DFT results

formula	symmetry	case	method	average volume per atom [Å^3/atom]	experiment
ordered Ga₀.₅Al₀.₅Sb	No. 115	-	PBEsol	29.0	-
tetragonal YC2	I4/mmm	-3% uniaxial strain along [001]	PBEsol	13.1	unstrained YC2 (I4/mmm): volume = 13.95 Å³/atom (diffraction)
Ir₂CuAl	No. 123	-	PBEsol	13.0	-
B11 ZrAg	No. 129	-	PBE	20.3	volume = 19.85 Å³/atom (diffraction)